CsTl4Br5 (cesium thallium bromide) (C2/m, #12) by HSE06 → calculated lowest direct bandgap 3.15 eV
Tl4PbSe3 (P4/ncc) by HSE06 → calculated lowest direct bandgap 0.38 eV [experiment: band gap 0.34 eV (tetragonal, single crystal, ellipsometry / UV-vis diffuse reflectance)]
ordered GeSe0.5S0.5 (R3m, #160) by HSE06 → calculated lowest direct bandgap 0.73 eV [experiment: GeSe0.5S0.5 (alloy, Pnma): smallest direct gap 1.38 eV (polarised absorption and photoreflectance)]
Rb4N5(N3)I2 (Amm2, #38) by HSE06 → calculated lowest direct bandgap 4.40 eV
O3-type KCrO2 by HSE06 → calculated lowest direct bandgap 4.98 eV, calculated density 4.27 g cm⁻³
LiBaVO4 (lithium barium vanadium oxide) (I-4, #82) by HSE06 → calculated lowest direct bandgap 5.65 eV
ordered CdSe0.5S0.5 (P3m1, #156) by HSE06 → calculated lowest direct bandgap 1.68 eV, calculated density 5.12 g cm⁻³, E_hull (compound itself excluded from the hull) 8 meV atom⁻¹
high-temperature cubic RbClO4 by HSE06 → calculated lowest direct bandgap 7.24 eV
Ag2SeO4 (Fddd, #70) by HSE06 → calculated lowest direct bandgap 2.54 eV, calculated density 5.55 g cm⁻³, E_hull (compound itself excluded from the hull) -67 meV atom⁻¹
intermetallic K5AuBi2 (I4/mcm, #140) by r²SCAN+rVV10 → calculated lowest direct bandgap 0.61 eV
Ba2(OH)4·3H2O (Pm) by HSE06 → calculated lowest direct bandgap 6.37 eV
Sr3Sn4O5Se6 (Cm, #8) by HSE06 → calculated lowest direct bandgap 2.42 eV